Within TASK, a neutral S monovacancy (V_S) (site 1 of 3) in ordered PtS₀.₇₅Te₁.₂₅ (space group P3m1) (supercell of 36 atoms) is found to have a density of states within about 0.4 eV of the Fermi energy of 0.340 states/eV per atom.
A 2D sheet of MgCd₂Cl₆ was studied in HSE06, where its CBM depth below vacuum equals 3.32 eV.
Within r²SCAN, Ga incorporated on the Sn sublattice (Ga_Sn) in HfZrSn (space group P4/nmm) (1 out of 8) is found to have a ΔE_sub of 0.11 eV.
Zr₂TiNi₄Sb₄ (space group I4̄2m) was studied in optB86b-vdW, where its theoretical widest gap in the density of states around EF equals 0.486 eV and its theoretical energy separation between the highest filled and lowest empty states equals 0.486 eV.
In experiments on InAs (wurtzite, P63mc), the band gap is 0.48 eV (nanostructure, 10 K, polarized photocurrent spectroscopy). Within LC-ωPBE, wurtzite InAs is found to have a theoretical widest gap in the density of states around EF of 5.367 eV and a theoretical energy separation between the highest filled and lowest empty states of 5.367 eV.
Within BLYP+D3, a neutral Al vacancy (next to 4 P) in Al5NP4 (space group I-4) (30-atom cell, from the pure elements) (remark: doubtful: it includes the strain energy of another functional's geometry) is found to have a formation energy E_f of 4.87 eV.
Within PBEsol, a neutral In monovacancy (V_In) (site 3 of 4) in In₂GaSb₃ (space group P3m1) (36-atom supercell, referenced to the pure elements) (remark: doubtful) is found to have a formation energy E_f of 1.92 eV.
ReSTe (space group P-1) was studied in r2SCAN+D3(BJ), where its E_form equals -0.44 eV atom⁻¹.
Within MACE-MPA-0 (machine-learned potential), a neutral O monovacancy (V_O) (4-fold site) in SrTcO₃ (space group Imma) (30-atom supercell, referenced to the pure elements) is found to have a formation energy E_f of 4.55 eV.
Within r2SCAN+D3(BJ), Ba3Ru2O7 (space group I4/mmm) is found to have a density of states within about 0.4 eV of the Fermi energy of 0.275 states/eV per atom, a near-EF spin polarization of -71.24 % and a largest local spin magnetic moment μ_spin of 1.317 μB.
Within PBEsol+DMFT, the TlCuTiTe₃(010) surface (space group P2₁/m) (3.9-Å-thick slab) is found to have a maximum PM-phase persistent d-shell moment of 0.062 μB and a maximum equal-time d-shell moment of 1.555 μB.
ordered BeGe₀.₅Si₀.₅As₁.₅P₀.₅ (space group P1) was studied in PBEsol, where its direction-averaged hole mass mh (harmonic mean) equals 0.214 m_e, its G_Hill equals 57.93 GPa, its Hill Young's modulus EH equals 140.8 GPa, its frequency of the highest optical mode at Γ in the computed cell equals 583.7 1/cm, its Be₂GeSiP₄–Be₂GeSiAs₄ mixing energy (I4̄ endmembers as reference) equals 3.141 meV atom⁻¹ and its νH equals 0.216.
Within HSEsol, MoSTe (space group P6₃mc) is found to have a theoretical widest gap in the density of states around EF of 0.891 eV and a theoretical energy separation between the highest filled and lowest empty states of 0.891 eV.
Within HSE06, Ir incorporated on the In sublattice (Ir_In) in InSb (space group P3m1) (1 out of 18) (remark: doubtful: it includes the strain energy of another functional's geometry) is found to have a ΔE_sub of 2.09 eV.
Within PBEsol, a neutral N interstitial (Nᵢ) in KH₂N (space group P2₁2₁2) (32-atom supercell, referenced to the pure elements) is found to have a formation energy E_f of 1.39 eV.
ordered Ba₀.₅Sr₂.₅Ti₂O₇ (space group Cmmm) was studied in PBEsol, where its E_form equals -3.17 eV atom⁻¹.